Calculated properties

| crystal | space group | system | functional | result | experiment |
|---|---|---|---|---|---|
| IrSbS | Pca2₁ | - | DFT-r2SCAN | ρ 10.25 g cm⁻³; energy relative to competing phases -108 meV/atom; E_coh 4.79 eV per atom | IrSbS (tolovkite, P213): density 10.5 g/cm³ |
| Cu₂MoO₄ | Fddd | interstitial H | the study of a defect (r2SCAN, against HSE06's band edges) | E_form (mid-gap Fermi level, growth conditions favoring the defect) 1.42 eV | - |
| Ir₇In (111) surface | Fm3̄m | - | DFT-r2SCAN | E_ads(H) from r2SCAN -0.58 eV; E_ads(O) from r2SCAN 0.31 eV; hydrogen adsorption energy minus oxygen adsorption energy with the r2SCAN meta-GGA functional -0.89 eV | - |
| NiAs-type PtSb | P63/mmc | - | the RPA on the volume (on r2SCAN's orbitals) | volume in the random-phase approximation 20.71 Å³ per atom | volume 20.20 Å³/atom (diffraction) |
| VSCl | C2/m | - | HSE06+D3 | mean atomic volume 19.1 Å³ per atom | - |
| Hf₃Co₈Ga (0001) surface | R3̄m | - | DFT-r2SCAN | r2SCAN-calculated energy of nondissociative adsorption of H₂O -1.15 eV | - |
| Rb₂GeTeO₆ | R3 | - | r2SCAN+rVV10 | magnetization M 0.00 μB/atom | - |
| Gd₃InN (100) surface | Pm3̄m | - | RPBE | DFT-RPBE adsorption energy E_ads of N -1.90 eV | - |
| Ca2LaN | P4/nmm | neutral N vacancy, N-rich | r2SCAN+rVV10 | formation energy E_f 3.34 eV | - |
| chalcopyrite ZnGeP2 | I-42d | - | DFT-r2SCAN | high-frequency dielectric constant ε_∞ (r2SCAN) 10.51 | electronic permittivity 10.07 (chalcopyrite) |
| Ag₂CdGeTe₂Se₂ | C2 | - | DFT-r2SCAN | high-frequency dielectric constant ε_∞ (r2SCAN) 10.71 | - |
| Li3Zn2SbO6 | C2/m | - | r2SCAN+rVV10 | K_0 119 GPa | - |